Within DFT (r2SCAN), LiTiCoSi (F-43m, No. 216) is found to have a density of 5.08 g/cm³, an energy above competing phases of -16 meV/atom and a cohesive energy of 4.50 eV/atom.

Within DFT (r2SCAN), FeAlTiO<sub>5</sub> (Cmc2<sub>1</sub>, No. 36) is found to have a bulk modulus of 200 GPa.

Within DFT (r2SCAN), Au<sub>2</sub>RhIn (P4/mmm, No. 123) is found to have a bulk modulus of 162 GPa.

Within DFT (r2SCAN), a Sr<sub>2</sub>TeCl<sub>2</sub>(0001) slab (P-3m1, No. 164) is found to have an ionization energy of 5.62 eV.

Within DFT (r2SCAN), Ti<sub>2</sub>SnN (P6<sub>3</sub>/mmc, No. 194) is found to have a magnetic moment of 0.00 μB per atom.

Within DFT (r2SCAN), YPd<sub>4</sub>Au<sub>3</sub> (Pmma, No. 51) is found to have a density of 13.42 g/cm³, an energy above competing phases of 24 meV/atom, a cohesive energy of 4.34 eV/atom and a states at Fermi level of 0.31 per eV per atom.

Ga2Al4O9 (P-3c1) was studied in DFT (r2SCAN), where its magnetic moment equals 0.00 μB per atom.

Mg<sub>16</sub>Al<sub>13</sub> (I-43m, No. 217) was studied in DFT (r2SCAN), where its density equals 2.17 g/cm³, its energy above competing phases equals 21 meV/atom, its cohesive energy equals 2.56 eV/atom and its states at Fermi level equals 0.32 per eV per atom.

Mn3FeGe2 (Amm2) was studied in DFT (r2SCAN), where its largest atomic moment equals 3.61 μB, its magnetisation equals 0.00 T, its size of the spin polarisation at Fermi level equals 0.00 % and its lead of parallel spins over the best other order equals -30 meV per magnetic atom.

RbCaPO<sub>4</sub> (P2<sub>1</sub>/m, No. 11) was studied in DFT (r2SCAN), where its formation energy equals -2.85 eV per atom.

Within r2SCAN+rVV10, the (301) surface of TlGaTe<sub>2</sub> (thallium gallium ditelluride) (I4/mcm, No. 140) is found to have a surface energy of 0.38 J/m².

V<sub>4</sub>Mn<sub>3</sub>Os (Pmmm, No. 47) (no spin) was studied in DFT (r2SCAN), where its volume equals 12.2 Å³ per atom.

Within DFT (r2SCAN), the (30-1) surface of Zn2Si2As3P (C2) is found to have a surface energy of 0.85 J/m².

AgBiP<sub>2</sub>S<sub>6</sub> (P-1, No. 2) was studied in r2SCAN+rVV10, where its volume equals 21.9 Å³ per atom. Measurements on it find a volume of 21.67 Å³/atom (293 K, diffraction).

Mn<sub>3</sub>GeN (I4/mcm, No. 140) was studied in DFT (r2SCAN), where its formation energy equals -0.39 eV per atom.

Within DFT (r2SCAN), Mg<sub>2</sub>Ru<sub>2</sub>O<sub>7</sub> (I4<sub>1</sub>22, No. 98) is found to have a largest atomic moment of 1.25 μB, a magnetisation of 0.00 T and a lead of parallel spins over the best other order of -166 meV per magnetic atom.

a Zn<sub>3</sub>MnS<sub>4</sub>(11-20) slab (P3m1, No. 156) was studied in r2SCAN+rVV10, where its surface energy equals 0.66 J/m².

Within DFT (r2SCAN), a perovskite manganese metatitanate(001) slab is found to have a surface energy of 1.18 J/m².

Within DFT (r2SCAN), the (100) surface of CaAg9Al2 (I41/amd) is found to have a surface energy of 0.98 J/m².

Within DFT (r2SCAN), TiRhAs (Pnma, No. 62) is found to have a formation energy of -0.96 eV per atom.

Fe<sub>9</sub>O<sub>10</sub> (P-1, No. 2) was studied in PBEsol+DMFT at 600 K, where its magnetic ions' share of the states at the poorer edge of the gap by DMFT, taken as 0 if there is no gap or a wide band sets it equals 85 %.

Sr3Mn2O7 (I4/mmm) was studied in DFT (r2SCAN), where its density equals 5.59 g/cm³, its energy above competing phases equals 13 meV/atom and its cohesive energy equals 5.35 eV/atom.

YZnAsO (P4/nmm) was studied in r2SCAN+rVV10, where its magnetic moment equals 0.00 μB per atom.

Within DFT (r2SCAN), SrCo2Al9 (P6/mmm) is found to have a formation energy of -0.40 eV per atom.

Within DFT (r2SCAN), V3GaN (Cmcm) (no spin) is found to have a volume of 11.8 Å³ per atom.

a HgAsP(112) slab (I2<sub>1</sub>2<sub>1</sub>2<sub>1</sub>, No. 24) was studied in DFT (r2SCAN), where its surface energy equals 0.37 J/m².

Within DFT (r2SCAN), an In<sub>2</sub>SnSe(001) slab (I-42d, No. 122) is found to have a surface energy of 0.50 J/m².

CoGa2 (P4/mmm) was studied in DFT (r2SCAN) (remark: the magnetic order is undecided), where its magnetic moment equals 0.02 μB per atom.

Within DFT (r2SCAN), quaternary Heusler MnCoNiSn (F-43m, No. 216) is found to have a magnetic moment of 1.50 μB per atom. In the lab, it shows a saturation moment per atom of 1.2 μB (5 K, magnetisation isotherm to 50 kOe).

Within hybrid DFT (HSE06), MgMnO<sub>3</sub> ilmenite is found to have a calculated least direct gap of 4.31 eV, a density of 4.41 g/cm³ and an energy above competing phases of 3 meV/atom.

Within DFT (r2SCAN), an ordered ZnTe<sub>0.5</sub>Se<sub>0.5</sub>(112) slab (P-4m2, No. 115) is found to have an ionization energy of 5.61 eV.

CuInTeS (I2<sub>1</sub>2<sub>1</sub>2<sub>1</sub>, No. 24) was studied in hybrid DFT (HSE06), where its calculated band gap equals 0.92 eV.